Computed values

We ran WC on GaAlAsSb (P3m1, no. 156) and found that its calculated band gap E_g is 0.00 eV.
When MgZn₃O₄ (Pmm2, no. 25) is calculated with BLYP+D3, the calculated band gap E_g is 1.43 eV. As measured, Mg0.25Zn0.75O (alloy, wurtzite, P63mc) has a band gap of 3.8 eV (film, 300 K, optical absorption).
When CO₂ (P6₂22, no. 180) (9 GPa) is calculated with GGA-PBEsol, the calculated band gap E_g is 6.45 eV.
When Sr₂AlNbO₆ (P4/mmm, no. 123) (under biaxial strain of -3% in the (100) plane) is calculated with LDA (VWN), the calculated band gap E_g is 0.43 eV.
We ran GW (G0W0@PBE) on GaBAs₂ (P4̄m2, no. 115) and found that its calculated band gap E_g is 0.91 eV.
When GaAlAs₂ (P3m1, no. 156) (under biaxial strain of +2% in the (0001) plane) is calculated with GW (G0W0@PBE), the calculated band gap E_g is 1.11 eV.
We ran HSE06 hybrid DFT on CrS₂ (I4̄2d, no. 122) and found that its calculated band gap E_g is 0.00 eV.
We ran GGA-PBE on Sr₂SnTiO₆ (P4/mmm, no. 123) and found that its calculated band gap E_g is 2.74 eV.
When Ta₂NbC₃ (P6̄, no. 174) is calculated with GGA-PBE, the calculated band gap E_g is 0.00 eV.
When GaSc2N3 (P3m1) is calculated with GGA-PBEsol, the calculated band gap E_g is 1.97 eV.
When Mg₂Sn₃O₈ (C2/m, no. 12) is calculated with HSE06@PBE, the calculated band gap E_g is 4.05 eV.
When Hg₂SeTe (P3m1, no. 156) is calculated with PBEsol0, the calculated band gap E_g is 0.00 eV.